Computed values

Calculations on In replacing Pb (In<sub>Pb</sub>) in matlockite (PbFCl) (12.5% In doping, -1.5% biaxial strain in the (001) plane) with DFT-PBE yield a computed widest gap in the density of states around E<sub>F</sub> of 1.460 eV and a computed HOMO-LUMO gap of 0.373 eV. Measurements on undoped PbFCl (P4/nmm) find an optical gap of 4.59 eV (single crystal, transmission edge). With AM05, we obtain for Si replacing Al (Si<sub>Al</sub>) in CuPt-ordered Ga<sub>0.5</sub>Al<sub>0.5</sub>As (1 in every 7 substituted) a computed widest gap in the density of states around E<sub>F</sub> of 0.863 eV and a computed HOMO-LUMO gap of 0.000 eV. Calculations on GaAlO3 (space group Cm) with SCAN yield a computed widest gap in the density of states around E<sub>F</sub> of 3.831 eV and a computed HOMO-LUMO gap of 3.831 eV. As measured, GaAlO3 (alloy, R-3c) has a band gap of 6.45 eV (film, XPS energy-loss onset). Calculations on a neutral Cd-on-Hg antisite in CdHgSe2 (space group P3m1) (36-atom cell) with DFT-HSE06 yield a computed widest gap in the density of states around E<sub>F</sub> of 0.685 eV and a computed HOMO-LUMO gap of 0.685 eV. With HSEsol, we obtain for K<sub>3</sub>P (space group P6<sub>3</sub>/mmc) a computed widest gap in the density of states around E<sub>F</sub> of 0.999 eV and a computed HOMO-LUMO gap of 0.999 eV. With DFT-PBEsol, we obtain for As replacing Te (As<sub>Te</sub>) (site 2 of 2) in Ga<sub>2</sub>OSTe (space group Imm2) (1 in every 6 substituted) a computed widest gap in the density of states around E<sub>F</sub> of 0.928 eV and a computed HOMO-LUMO gap of 0.327 eV. With PBEsol+D3, we obtain for the neutral N self-interstitial (N<sub>i</sub>) in AlN ((0001)-oriented, in-plane biaxial strain of -0.5%, supercell size 36 atoms) a computed widest gap in the density of states around E<sub>F</sub> of 2.217 eV and a computed HOMO-LUMO gap of 0.156 eV. Experimentally, undoped AlN (adamantine, P63mc) has a band gap of 6.2 eV (300 K). Calculations on N substituting for O (next to 2 Hf) in HfZrO4 (space group P-4m2) (1 in 16) with HSE06@PBE yield a computed widest gap in the density of states around E<sub>F</sub> of 3.136 eV, a computed HOMO-LUMO gap of 1.677 eV, a net spin magnetisation per cell of 1 Bohr magnetons and a maximum local spin moment of 0.231 Bohr magnetons.